DFT results

| Formula | Symmetry | Case | Functional | Remark | Result | experiment |
|---|---|---|---|---|---|---|
| Al₅InGa₂Se₈ | - | 2D slab | DFT-PBE | - | mean NN distance 2.469 Å; distance between the outermost atomic planes 5.023 Å; unit cell dimension a 7.642 Å; b-axis length 13.24 Å; avg. distance from In to its 4 NNs 2.675 Å; avg. distance from Al to its 4 NNs 2.493 Å | - |
| monoclinic Zr₂TiNiSi₄ | Pm | Ga-for-Si substitution (GaSi) (10-fold site), 12.5% Ga-doped | DFT-PBEsol | - | unit cell dimension a 5.093 Å; b-axis length 3.722 Å; c-axis length 6.765 Å; doped-site bond distance d_avg, averaged over the 10 nearest neighbours 2.647 Å; ΔV/V (per-atom volumes) 1.054 % | - |
| (110)-oriented cubic potassium fluoride surface | Fm-3m | 15.0 Å thick film | DFT (LDA) | - | IP 5.90 eV | KF (Fm-3m): ionisation energy = 10.44 eV (photoelectric threshold) |
| (010)-oriented monoclinic AlTaN₂O surface | Cc | 12.2 Å thick film | DFT-PBE | - | electron affinity χ 3.75 eV | - |
| monoclinic Y₂ScNbO₇ | Cm | - | MACE-MPA-0 (machine-learned potential) | - | bulk modulus B 102 GPa | - |
| Pb2SnSe3 | P-3m1 | (11-20) surface, 8.6 Å film | vdW-DF-cx | - | calculated E_gap 0.78 eV | Pb2SnSe3 (alloy, Fm-3m): band gap = 0.1 eV (film, doped, 2 K, infrared Landau-level magneto-spectroscopy) |
| Sn3GeSe8 | P-3m1 | Ga substituting for Sn (site 1 of 2), 1 in 9 | PBE+D3(BJ) | - | unit cell dimension a 3.794 Å; c-axis length 23.03 Å; doped-site bond distance d_avg, averaged over the 6 nearest neighbours 2.618 Å; ΔV/V (per-atom volumes) -2.523 % | - |
| trigonal Cd₄S₃Se | P3m1 | - | HSE06@PBE | - | calculated widest DOS gap near the Fermi level E_F 1.682 eV; calculated occupied-unoccupied gap 1.682 eV | - |
| monoclinic Ge₃Si₃N₈ | Cc | - | HSE06+D3(BJ) | - | calculated widest DOS gap near the Fermi level E_F 4.649 eV; calculated occupied-unoccupied gap 4.649 eV | - |
| tetragonal HZO | I-4m2 | F-for-O substitution (FO) (next to 1 Hf and 2 Zr), 12.5% F-doped | DFT-PBE | - | calculated widest DOS gap near the Fermi level E_F 4.038 eV; calculated occupied-unoccupied gap 0.000 eV | - |
| monoclinic zirconia | P2₁/c | - | DFT-PBEsol | - | atomic volume 11.6 Å³/atom | volume = 11.73 Å³/atom (298 K, diffraction) |
| WMo2C3 | P-6m2 | Cr substituting for Mo, 1 in 8 | DFT-r2SCAN | - | electronic density of states near the Fermi level (within about 0.4 eV) 0.211 states/eV per atom | - |
| Al2NP | R3m | Si substituting for P, 1 in 7 | PBE+D3(BJ) | - | substitutional energy 2.14 eV | - |
| monoclinic SrCa₃O₄ | C2/m | - | DFT-PBEsol | - | directionally averaged hole effective mass (harmonic mean) 0.826 m0; isotropic shear modulus μ (Hill approximation) 72.27 GPa; VRH Young's modulus 177.3 GPa | - |
| rhombohedral SnHgSeTe | R3m | 2D slab, thickness of 4 layers | PBE+D3(BJ) | - | electronic density of states near the Fermi level (within about 0.2 eV) 0.172 states/eV per atom | - |
| Zn3SSeTe | P3m1 | neutral Te-on-S antisite, 24-atom cell, from the pure elements | DFT-PBE | doubtful: it includes the strain energy of another functional's geometry | formation energy 0.97 eV | - |